HfSnO4 (Cmmm) was studied in HSE06, on the structure from r2SCAN, of the electrons alone, at long wavelengths, where its HSE06 birefringence equals 0.120 and its index of refraction calculated with HSE06 equals 1.990.

ZrOTe (P4/nmm) was studied in r2SCAN, where its incompressibility equals 43 GPa.

CdAlSbS (Pmn21) was studied in r2SCAN, where its calculated band-gap energy equals 1.08 eV.

Within r2SCAN, Ti3IrO (010) (Cmcm) is found to have a WF of 3.59 eV.

Within r2SCAN+rVV10, Mn3Pd7 (C2/m) is found to have a median-to-maximum ratio of the plasma frequencies along the three principal axes of 0.85, a solar absorption efficiency of a flat surface of 38 %, a daylight transmittance at a film thickness of 10 nm of 19 %, a negative of the ratio of the real to the imaginary part of the permittivity at 633 nm of 0.00, a reflectance at 633 nm of 54 % and a ΔR between polarizations at 633 nm of 6 points.

Within r2SCAN+rVV10, SiAs4Se8 (C2) is found to have a ΔH_f of -0.14 eV atom⁻¹.

Li2Ga7 (Cm) was studied in DD-r2SCANH with spin-orbit coupling, where its excess of the smallest direct bandgap over the fundamental bandgap at the DD-r2SCANH level equals 0.50 eV.

Cu3W2O9 (Pnma) was studied in r2SCAN+U, where its incompressibility equals 54 GPa.

Within r2SCAN+rVV10, wurtz-stannite Cu2MgSiSe4 (120) is found to have a surface formation energy of 0.40 J m-2.

Within r2SCAN, W5N6 (P63/mcm) (temperature: 300, grain: 20) (remark: without scattering by electrons; metallic, and in good metals electrons carry most of the heat; the lattice part leaves out scattering by electrons, so may be too high) is found to have a lattice thermal conductivity along the most conductive direction at 300 K (BTE, r2SCAN) of 17.52 W m⁻¹ K⁻¹, a r2SCAN-BTE orientationally averaged lattice thermal conductivity at 300 K in the isotopically pure limit of 14.86 W m⁻¹ K⁻¹, a r2SCAN phonon thermal conductivity in the a direction at 300 K from Boltzmann transport theory of 17.52 W m⁻¹ K⁻¹, a κ_lat,b (300 K, BTE, r2SCAN) of 17.52 W m⁻¹ K⁻¹ and a r2SCAN BTE lattice thermal conductivity along c at 300 K of 8.19 W m⁻¹ K⁻¹.

The (101) surface of Zr2Ti2N3 (C2/m) was studied in r2SCAN, where its WF equals 2.68 eV.

Ba4FeIrO8 (Cmmm) was studied in r2SCAN, where its magnetic moment equals 0.00 μB per atom.

Within r2SCAN+rVV10, Sc2ZrTe4 (C2/m) is found to have a volume per atom of 28.3 Å³ per atom.

Within r2SCAN, Hf2Zr2O (Cmce) is found to have a ΔH_f of -1.20 eV atom⁻¹.

Within Boltzmann equation in r2SCAN, with As's mass set to 31, BeZnSi2As4 (I-4) (temperature: 300, mass of: As, mass: 31.0) is found to have an off-diagonal share of the phonon thermal conductivity at 300 K from r2SCAN Boltzmann transport with one atomic species assigned a different mass of 0.00 %, a four-phonon contribution to the total scattering rate of heat-carrying phonons at 300 K with one element's mass modified (BTE, r2SCAN) of 6.0 %, a Λ_50 at 300 K (phonon BTE, r2SCAN, mass of one element changed) of 430.6 nm, a lattice thermal conductivity along the a axis at 300 K from the Boltzmann transport equation in r2SCAN with the atomic mass of one element changed of 32.29 W m⁻¹ K⁻¹, a b-direction κ_ph at 300 K from the Peierls–Boltzmann equation at the r²SCAN level, with one element assigned a different atomic mass of 32.29 W m⁻¹ K⁻¹ and a c-axis lattice thermal conductivity at 300 K from the Boltzmann transport equation in r2SCAN with the atomic mass of one element altered of 29.22 W m⁻¹ K⁻¹.

Within r2SCAN+rVV10, Ba2ThS6 (P42/nmc) is found to have a density ρ of 4.80 g cm⁻³, an energy relative to the most stable decomposition products of -3 meV per atom and a cohesive energy of the solid of 5.20 eV atom⁻¹.

BeHgSi2Sb4 (110) (I-4) was studied in r2SCAN (remark: may be polar), where its surface formation energy equals 0.58 J m-2.

Zr5Sb3O (P63/mcm) was studied in PBEsol, where its ΔH_f equals -1.21 eV atom⁻¹.

Within r2SCAN, Zn2GeSiN4 (P21) is found to have a ΔH_f of -0.64 eV atom⁻¹.

MgMo2O4 (Fd-3m) was studied in Boltzmann equation in r2SCAN+U (remark: without scattering by spins), where its lattice thermal conductivity anisotropy κ_max/κ_min at 300 K (r2SCAN+U, BTE) equals 1.00, its κ_lat along the lowest-conductivity axis (T = 300 K, BTE, r²SCAN+U) equals 31.31 W m⁻¹ K⁻¹ and its κ_l,avg at T = 300 K from r²SCAN+U equals 31.3 W m⁻¹ K⁻¹.

Nb2Cr2C3 (001) (C2/m) was studied in r2SCAN, where its surface formation energy equals 2.10 J m-2.

Li2SrNb2O7 (Cmcm) was studied in r2SCAN, where its volume per atom equals 11.7 Å³ per atom. When it is measured, the volume is 11.74 Å³/atom (diffraction).

Zr12Tl3Sn (103) (Pmmm) was studied in r2SCAN, where its surface formation energy equals 1.70 J m-2.

KMnCl3 (111) (Pnma) was studied in r2SCAN+rVV10, where its surface formation energy equals 0.36 J m-2.